Relaxed structures from a DFT study of interstitial Mo in LiTaO3 (R3c)

They can include metastable forms and reference structures, such as a clean host or a free molecule. Learned potentials proposed many of the starting structures, and made any amorphous part.

A periodic cell (Li16MoO48Ta16), relaxed in HSE06 with forces of up to 0.22 eV/Å left:
81
Lattice="5.1374 -8.8982 0 -5.1374 -8.8982 0 -5.1374 -2.9661 -9.201" pbc="T T T"
Li -7.662 -7.381 -9.19
Li -5.142 -2.985 -9.196
Ta -5.046 -14.855 -8.545
Ta -2.518 -10.354 -8.517
Ta -7.752 -10.275 -8.529
Ta -5.121 -5.975 -8.395
O -6.729 -11.676 -7.562
O -4.201 -10.542 -7.584
O -1.88 -8.827 -7.558
O -4.205 -19.446 -7.489
O -4.073 -16.103 -7.487
O -6.708 -15.035 -7.524
O -4.414 -13.298 -7.518
O -1.545 -11.671 -7.532
O -7.07 -8.844 -7.489
O -4.483 -4.392 -7.481
O -1.606 -15.041 -7.447
O -4.111 -7.258 -7.441
Li -5.075 -17.738 -6.882
Li -7.693 -13.352 -6.939
Li -2.51 -13.361 -6.895
Li -5.148 -8.866 -6.874
Ta -5.174 -11.859 -6.439
Ta 0.046 -11.866 -6.216
Ta -2.461 -7.363 -6.233
Ta -2.536 -16.299 -6.082
O -3.43 -8.743 -5.264
O -3.571 -17.604 -5.177
O -3.134 -14.756 -5.161
O -6.093 -13.103 -5.226
O -0.996 -13.149 -5.238
O -3.574 -11.976 -5.225
O -5.706 -10.385 -5.213
O -0.675 -10.339 -5.231
O -6.019 -7.684 -5.194
O -0.867 -7.603 -5.221
O -3.148 -5.865 -5.245
O -3.489 -3.139 -5.204
Li -5.061 -14.823 -4.604
Li -7.656 -10.307 -4.606
Li -5.148 -5.959 -4.626
Mo -2.581 -10.386 -4.095
Ta -2.539 -13.146 -3.917
Li -5.223 -11.898 -3.868
Ta -4.937 -8.999 -3.93
Ta -0.066 -8.944 -3.878
Ta -2.555 -4.452 -3.907
O -1.572 -18.059 -2.909
O -1.517 -14.588 -2.902
O 0.979 -13.568 -2.93
O -4.197 -13.42 -2.916
O 1.008 -10.186 -2.904
O -4.45 -7.415 -2.907
O 0.636 -7.335 -2.911
O -1.52 -5.715 -2.929
O -1.845 -2.939 -2.935
O -4.287 -10.5 -2.773
O -1.698 -11.811 -2.745
O -1.642 -8.925 -2.74
Li -2.539 -16.313 -2.42
Li 0.153 -11.866 -2.223
Li -2.561 -7.296 -2.227
Li 0.05 -3.015 -1.783
Ta -0.037 -14.852 -1.672
Ta 2.658 -10.317 -1.631
Ta 0.059 -5.94 -1.624
Ta -2.556 -10.359 -1.484
O 1.591 -11.682 -0.656
O -0.978 -16.147 -0.63
O -0.557 -13.311 -0.601
O -3.245 -8.826 -0.562
O 1.98 -8.831 -0.64
O -0.992 -7.177 -0.612
O -3.476 -6.119 -0.633
O 1.686 -6.119 -0.642
O -0.574 -4.397 -0.569
O -0.927 -1.728 -0.551
O -3.539 -11.703 -0.49
O -0.899 -10.545 -0.522
Li 0.033 -8.845 -0.233
Li -2.503 -13.339 -0.032

A periodic cell (Li16MoO48Ta16, charge +1, net moment 1 μB), relaxed in DD-RSH-CAM with forces of up to 0.17 eV/Å left:
81
Lattice="5.1374 -8.8982 0 -5.1374 -8.8982 0 -5.1374 -2.9661 -9.201" pbc="T T T"
Ta -5.107 -14.849 -8.489
Ta -2.512 -10.358 -8.511
Ta -7.736 -10.288 -8.535
Ta -5.12 -5.985 -8.406
O -6.701 -11.657 -7.553
O -4.188 -10.571 -7.582
O -4.178 -19.479 -7.502
O -4.095 -16.109 -7.474
O -6.719 -15.065 -7.489
O -1.607 -15.051 -7.469
O -4.442 -13.315 -7.5
O -1.529 -11.665 -7.535
O -7.085 -8.838 -7.493
O -1.927 -8.841 -7.521
O -4.483 -4.406 -7.497
O -4.115 -7.249 -7.426
Li -5.11 -17.788 -6.887
Li -7.688 -13.357 -6.925
Li -2.509 -13.354 -6.924
Li -5.156 -8.891 -6.925
Ta -5.161 -11.847 -6.413
Ta 0.057 -11.89 -6.242
Ta -2.504 -7.417 -6.173
Ta -2.591 -16.296 -6.138
O -0.982 -13.173 -5.252
O -0.584 -10.339 -5.264
O -3.551 -17.592 -5.166
O -3.131 -14.772 -5.174
O -6.089 -13.07 -5.205
O -3.552 -12.005 -5.215
O -5.681 -10.367 -5.207
O -6.029 -7.671 -5.206
O -0.898 -7.65 -5.207
O -3.125 -5.879 -5.215
O -3.49 -3.18 -5.215
O -3.46 -8.76 -5.142
Li -5.081 -14.83 -4.606
Li -7.689 -10.363 -4.646
Li -5.128 -5.918 -4.624
Mo -2.434 -10.439 -4.141
Ta -2.514 -13.201 -3.937
Li -5.19 -11.868 -3.878
Ta -0.023 -8.954 -3.874
Ta -5.157 -8.871 -3.91
Ta -2.545 -4.44 -3.898
O -1.601 -18.02 -2.912
O -1.497 -14.597 -2.911
O 0.998 -13.563 -2.908
O -4.177 -13.42 -2.925
O -4.187 -10.333 -2.913
O 1.02 -10.198 -2.888
O -4.489 -7.393 -2.905
O 0.626 -7.335 -2.906
O -1.507 -5.694 -2.927
O -1.845 -2.905 -2.941
O -1.633 -8.968 -2.766
O -1.762 -11.852 -2.723
Li -2.574 -16.281 -2.352
Li -2.556 -7.304 -2.264
Li 0.127 -11.877 -2.22
Li 0.083 -2.961 -1.81
Ta -0.031 -14.819 -1.637
Ta 2.617 -10.381 -1.577
Ta 0.064 -5.925 -1.635
Ta -2.528 -10.347 -1.484
O -0.981 -16.114 -0.616
O -0.56 -13.291 -0.591
O 1.581 -11.672 -0.625
O -3.214 -8.827 -0.565
O 2.003 -8.846 -0.636
O -0.994 -7.154 -0.62
O -3.488 -6.133 -0.631
O 1.68 -6.141 -0.642
O -0.547 -4.378 -0.583
O -0.923 -1.729 -0.578
O -3.557 -11.66 -0.524
O -0.902 -10.548 -0.513
Li 0.044 -8.82 -0.22
Li -2.532 -13.34 -0.035
Li -5.13 -8.91 -0.011
Li -2.516 -4.43 -0.022

A periodic cell (Li16MoO48Ta16), relaxed in DD-RSH-CAM:
81
Lattice="5.1374 -8.8982 0 -5.1374 -8.8982 0 -5.1374 -2.9661 -9.201" pbc="T T T"
Ta -5.052 -14.855 -8.547
Ta -2.517 -10.355 -8.516
Ta -7.749 -10.28 -8.529
Ta -5.116 -5.968 -8.401
O -6.718 -11.662 -7.553
O -4.19 -10.559 -7.574
O -1.9 -8.83 -7.554
O -4.19 -19.459 -7.486
O -4.067 -16.088 -7.489
O -6.702 -15.051 -7.521
O -4.436 -13.303 -7.511
O -1.538 -11.655 -7.529
O -7.083 -8.845 -7.49
O -4.501 -4.39 -7.477
O -1.593 -15.052 -7.448
O -4.106 -7.237 -7.438
Li -7.695 -13.353 -6.951
Li -5.072 -17.739 -6.891
Li -2.512 -13.365 -6.907
Li -5.146 -8.86 -6.883
Ta -5.168 -11.856 -6.431
Ta 0.038 -11.858 -6.213
Ta -2.461 -7.372 -6.232
Ta -2.535 -16.298 -6.089
O -3.447 -8.723 -5.253
O -3.575 -17.587 -5.174
O -3.116 -14.759 -5.16
O -6.099 -13.085 -5.216
O -1.006 -13.133 -5.236
O -3.588 -11.997 -5.208
O -5.696 -10.388 -5.203
O -0.651 -10.334 -5.218
O -6.028 -7.699 -5.194
O -0.874 -7.615 -5.219
O -3.127 -5.868 -5.243
O -3.505 -3.158 -5.201
Li -5.055 -14.825 -4.612
Li -7.659 -10.305 -4.612
Li -5.152 -5.964 -4.633
Mo -2.588 -10.383 -4.097
Ta -2.54 -13.148 -3.915
Li -5.227 -11.9 -3.867
Ta -4.938 -9.007 -3.925
Ta -0.06 -8.936 -3.879
Ta -2.551 -4.451 -3.908
O -1.568 -18.071 -2.906
O -1.508 -14.577 -2.902
O 0.991 -13.584 -2.925
O -4.186 -13.43 -2.912
O 1.011 -10.167 -2.899
O -4.467 -7.425 -2.9
O 0.626 -7.331 -2.911
O -1.513 -5.702 -2.924
O -1.862 -2.938 -2.936
O -4.284 -10.496 -2.773
O -1.719 -11.81 -2.749
O -1.625 -8.941 -2.744
Li -2.539 -16.312 -2.431
Li 0.147 -11.864 -2.235
Li -2.557 -7.305 -2.238
Li 0.058 -3.011 -1.783
Ta -0.035 -14.851 -1.673
Ta 2.661 -10.318 -1.631
Ta 0.056 -5.935 -1.621
Ta -2.557 -10.359 -1.486
O 1.581 -11.665 -0.655
O -0.985 -16.128 -0.625
O -0.543 -13.314 -0.602
O -3.226 -8.828 -0.561
O 1.995 -8.835 -0.635
O -0.994 -7.165 -0.614
O -3.484 -6.138 -0.632
O 1.673 -6.132 -0.636
O -0.557 -4.391 -0.572
O -0.933 -1.739 -0.555
O -3.545 -11.687 -0.49
O -0.91 -10.559 -0.522
Li 0.031 -8.85 -0.247
Li -2.506 -13.338 -0.042
Li -2.524 -4.415 -0.002
Li 0 -0.017 -0.006
